Calculated properties

mBJ predicts that magnesium germanium nitride (space group R-3m, #166) has a computed maximum gap around the Fermi energy of 3.716 eV and a computed energy of the lowest unoccupied state relative to the highest occupied state of 3.716 eV. Experimentally, MgGeN2 (Pna21) has a band gap of 4.28 eV (film, optical transmittance).

PBEsol gives an isolated sheet of S3 Se1 W2 a lattice constant a of 3.177 Å, a unit-cell parameter b of 5.497 Å and a vertical distance between the top and bottom atoms of 3.291 Å.

PBE gives neutral Cu in an interstitial position in lithium hexafluoroniobate (space group R-3, #148) (32-atom supercell under -2% (0001) biaxial strain ({111} of the parent cubic lattice)) a total spin magnetic moment of the cell of 1 μ_B and a highest spin moment of any atom of 0.215 μ_B.

PBEsol predicts that Al1 Ga1 Zn1(0001) (space group R-3m, #166) (20.6 Å slab) has a surface energy per unit area of 0.7 J m⁻².

PBEsol+D3(BJ) predicts that an isolated sheet of indium monotelluride (space group R3m, #160) (1 layer thick) has an electron affinity (EA) of 3.9 eV.

PBE+D4 predicts that orthorhombic indium monosulfide(001) (7.9 Å slab) has a VBM depth below vacuum of 5.5 eV.

RPBE gives gallium niobate(100) (space group C2/m, #12) (6.0 Å slab) an electron affinity (EA) of 3.7 eV.

PBEsol predicts that Ca1 Cd1 Pb1(10-10) (space group P-62m, #189) (6.7 Å slab) has an average DOS within approximately ±0.2 eV of the Fermi level of 0.657 states/eV per atom.

PET-OMat-S (machine-learned potential) gives Cs1 Lu2 Rb1 Se4 (space group C2/m, #12) a Voigt–Reuss–Hill shear modulus of 22.00 GPa and an E_VRH of 54.89 GPa.

HSE06@PBE predicts that Ge1 Si1(11-20) (space group R3m, #160) (H-terminated 9.9 Å slab) has a computed band gap of 1.6 eV. Experimentally, Si0.5Ge0.5 (alloy, amorphous) has an optical gap of 1.43 eV (film, hydrogenated a-Si,Ge:H, about 50 at.% Ge, magnetron sputtered, Tauc plot).

PET-OMat-S+D3(BJ) (machine-learned potential) predicts that BiSbTe3 (space group P2/m) has a Voigt–Reuss–Hill shear modulus of 16.43 GPa and an E_VRH of 42.78 GPa.

PBEsol gives Cl substituting for N (next to 4 Hf, 1 Nb and 1 Zr) in Hf2ZrNbN4 (space group Cmmm) (1 in 16) an average DOS within approximately ±0.4 eV of the Fermi level of 0.344 states/eV per atom.

PET-OMat-S (machine-learned potential) gives Au substituting for Pt (site 2 of 8) in Ge1 Pt2 Si1 (space group Pm, #6) (site fraction 1/16) a substitution energy E_sub of 1.4 eV.

PBE gives Ta2 W3(010) (space group Fmmm, #69) (6.8 Å slab) an average DOS within approximately ±0.2 eV of the Fermi level of 0.959 states/eV per atom.

r2SCAN+D3(BJ) predicts that Ag1 Ba1 Ge1 Li1 Se4 (space group I-4, #82) has a computed maximum gap around the Fermi energy of 1.168 eV and a computed energy of the lowest unoccupied state relative to the highest occupied state of 1.168 eV.

PBEsol predicts that Al1 As1 Ga2 Sb2 (space group P21, #4) has a computed energy of the lowest unoccupied state relative to the highest occupied state of 0.000 eV.

PBE predicts that a neutral W vacancy (site 1 of 2) in sodium lanthanum tungstate (space group C2, #5) (relative to the pure elements, supercell of 24 atoms) (remark: doubtful: it relaxed to a cell whose proportions differ from the given one's by over 8%) has an E_form of 11.4 eV.

PBE gives Li2TaNbO6 (space group R-3) a Debye temperature derived from elastic moduli of 609.5 K.

rev-vdW-DF2 gives Ga2PSb (space group P-4m2) a computed energy of the lowest unoccupied state relative to the highest occupied state of 0.061 eV.

rSCAN predicts that C1 N4 Ta2 W3 (space group P-6m2, #187) has an average DOS within approximately ±0.4 eV of the Fermi level of 0.367 states/eV per atom.

PBE+rVV10L gives Co1 Ni1 Si4 (space group C2/m, #12) an average DOS within approximately ±0.4 eV of the Fermi level of 0.183 states/eV per atom.

PBE gives a neutral O interstitial in Sn3SiC4 (space group P-43m) (32-atom cell) a greatest distance moved by any host atom of 0.613 Å.

PBE predicts that the (010) surface of Cd2MnS3 (space group Imm2) (18.1 Å film) has a computed band gap of 0.8 eV.

PET-OMAD-S (machine-learned potential) gives bcc niobium(111) (6.7 Å slab) a surface energy per unit area of 2.5 J m⁻². Experiment gives Nb (Im-3m) a mean surface energy of 2.1 J/m² (high temperature, near melting point).

HSE06@PBE predicts that zincblende aluminum nitride(110) (9.3 Å slab) has a VBM depth below vacuum of 6.6 eV. As measured, AlN (P63mc) has an ionisation energy of 9.5 eV (air-exposed epitaxial film, unchanged after sputter and anneal, synchrotron ARUPS).

LDA predicts that In2AlPSb2 (space group Cm) (remark: doubtful: it includes the strain energy of another functional's geometry) has a ΔHf of -0.2 eV/atom.

PBE gives rammelsbergite (nickel diarsenide) (remark: doubtful) an average DOS within approximately ±0.2 eV of the Fermi level of 0.395 states/eV per atom.

LDA gives the (110) surface of HfZr2CN2 (space group I4mm) (9.2 Å film) a work function φ of 2.7 eV.

vdW-DF-cx gives a sheet of 2H-WTe2 (space group P63/mmc) (3 layers) a cleavage energy Ecl of 0.4 J m⁻².

PBEsol predicts that B5 In1 N6 (space group Cm, #8) (remark: doubtful) has a reciprocal of the direction-averaged inverse hole effective mass of 0.995 mₑ.

rSCAN predicts that a sheet of InGaSSe (space group R3m) (2 layers) (remark: doubtful) has an electron affinity (EA) of 4.9 eV.

PBEsol predicts that As2 Ga2 In1 P1(100) (space group Imm2, #44) (4.0 Å slab) has an average nearest-neighbour interatomic distance of 2.385 Å, a film thickness t from the outermost nuclear positions of 2.667 Å and a min. internuclear distance of 2.288 Å.